Simulation summary

SrCa2N2 in P-3m1
functional: HSE06 hybrid DFT
atomic volume: 18.5 Å³/atom

Ba₄BiSe₂ in I4₁/amd, no. 141, S on the Se site (S(Se)), 1 in 8
functional: DFT (PBEsol)
energy of substitution: -0.14 eV

AuAgCu₂(110) surface in Pmmm, no. 47, 6.6 Å film
functional: r2SCAN+SOC
D(E) averaged from about 0.2 eV below to about 0.2 eV above EF: 0.292 states/eV per atom

BaAu₂Si(110) surface in I4₁/amd, no. 141, 9.4 Å film
functional: DFT (PBEsol)
surface energy: 0.50 J/m²

GdP(001) surface in Fm3̄m, no. 225, 11.3 Å film
functional: DFT-LDA
remark: doubtful: it includes the strain energy of another functional's geometry
surface energy: 0.95 J/m²

Zr₂Ta₄C₅Si in Pm, no. 6, neutral C vacancy (V(C)) (site 1 of 5), 24-atom cell
functional: DFT (PBEsol)
D(E) averaged from about 0.4 eV below to about 0.4 eV above EF: 0.377 states/eV per atom

chalcopyrite MgSiAs₂, Mn on the Si site (Mn(Si)), 1 in 8
functional: MACE-MPA-0 (machine-learned potential)
energy of substitution: 1.07 eV

ScB4 in P4/mbm, (100) surface, 13.8 Å film
functional: DFT (PBEsol)
work function φ: 4.34 eV

BaPdGa in P6₃/mmc, no. 194, Sr on the Ba site (Sr(Ba)), 12.5% Sr
functional: DFT-LDA
D(E) averaged from about 0.4 eV below to about 0.4 eV above EF: 0.724 states/eV per atom

Ba₃ZrFe₂O₉ in P3̄m1, no. 164, Ca on the Ba site (Ca(Ba)) (site 2 of 2), 1 in 9
functional: WC
remark: doubtful: it includes the strain energy of another functional's geometry
energy of substitution: 0.51 eV

PbCd₃Se₂Te₂ in Pm, no. 6
functional: HSE06 hybrid DFT
a: 7.618 Å
b-axis lattice constant: 4.593 Å
lattice parameter c: 8.378 Å

TaNbCo₃Cu in Amm2, no. 38
functional: HSE06 hybrid DFT
D(E) averaged from about 0.4 eV below to about 0.4 eV above EF: 0.694 states/eV per atom

InAl4PAs4 in Cm, (010) surface, 8.1 Å film
functional: DFT-LDA
ionization potential (IP): 5.44 eV

V5MoFe2 in I4/mmm
functional: DFT (PBEsol)
incompressibility: 239 GPa

cubic ReO3 in Pm-3m, N substituting for O, 8.33% N
functional: DFT-LDA
D(E) averaged from about 0.4 eV below to about 0.4 eV above EF: 0.192 states/eV per atom

WSSe in Pm, no. 6, atomically thin sheet, 2 layers
functional: rVV10
effective mass of electrons: 0.47 m0

TiFe₂Co₅(100) surface in I4/mmm, no. 139, 5.8 Å film
functional: EAM (force field)
surface energy: 1.87 J/m²

ZrP2O6F2 in P-3m1, sheet, 2 layers
functional: DFT (PBEsol)
ionization potential (IP): 7.66 eV

TaV3Mo2Os2 in Pn-3m
functional: OFR2
D(E) averaged from about 0.4 eV below to about 0.4 eV above EF: 0.540 states/eV per atom

Ti2NbPt3 in Imma, (001) surface, 5.9 Å film
functional: DFT (PBEsol)
total magnetic moment per atom: 0.00 μ_B/atom

Na₂TaVSe₄(112̄0) surface in P6̄m2, no. 187, 3.5 Å film
functional: DFT (PBEsol)
work function φ: 4.07 eV

HfZrSSe₃, atomically thin sheet
functional: r2SCAN meta-GGA
a: 3.765 Å
b-axis lattice constant: 6.511 Å
thickness d from the bottommost to the topmost atom: 3.147 Å

Cs₂TeOF₄ in Cmcm, no. 63, Sb on the Te site (Sb(Te)), 1 in 4
functional: DD-r2SCANH
computed energy gap between occupied and unoccupied states: 4.735 eV
net spin magnetic moment per cell: 1 Bohr magnetons
highest spin magnetic moment among all atomic sites: 0.136 Bohr magnetons

AgInSeTe in R3m, no. 160
functional: SG4
D(E) averaged from about 0.4 eV below to about 0.4 eV above EF: 0.288 states/eV per atom

beta-NaFeO2-type ZnGeN₂
functional: r2SCAN meta-GGA
a: 5.453 Å
b-axis lattice constant: 6.434 Å
lattice parameter c: 5.193 Å
D_calc: 6.052 g/cm³
average nearest-neighbor distance ⟨dNN⟩: 1.900 Å
average bond length from Ge to its 4 closest atoms: 1.863 Å
measured: a = 5.45 Å (powder, neutron diffraction, on the paper's own axes)

RuPt(110) surface in P4/mmm, no. 123, 7.6 Å film
functional: vdW-DF3-opt1
work function φ: 5.63 eV

TaNb₂VC₂(112̄0) surface in P3m1, no. 156, 4.6 Å film
functional: r2SCAN+SOC
remark: doubtful: it includes the strain energy of another functional's geometry
surface energy: 3.26 J/m²

MnHgC₄N₄Se₄ in I4̄, no. 82
functional: r2SCAN meta-GGA
highest spin magnetic moment among all atomic sites: 4.118 Bohr magnetons

MoIr(110) surface in P4/mmm, no. 123, 5.8 Å film
functional: HSE06 hybrid DFT
D(E) averaged from about 0.2 eV below to about 0.2 eV above EF: 0.812 states/eV per atom

BN in F-43m, Cr substituting for B, 1 in 27
functional: PBEsol+SOC
net spin magnetic moment per cell: 3 Bohr magnetons
highest spin magnetic moment among all atomic sites: 2.485 Bohr magnetons
magnitude of the largest atomic orbital magnetic moment: 0.018 Bohr magnetons

Zr₃MoRh₂ in P4/mmm, no. 123
functional: r2SCAN meta-GGA
a: 3.320 Å
lattice parameter c: 9.773 Å

TaNb₂N₃ in P3̄m1, no. 164, neutral N vacancy (V(N)) (site 2 of 4), 48-atom cell, from the pure elements
functional: r2SCAN meta-GGA
E_f: 3.25 eV